Ba3Dy4O9 (R3): theory against experiment

Volume
- calculated, r2SCAN: 17.01 Å³/atom
- measured: 17.13 Å³/atom (diffraction)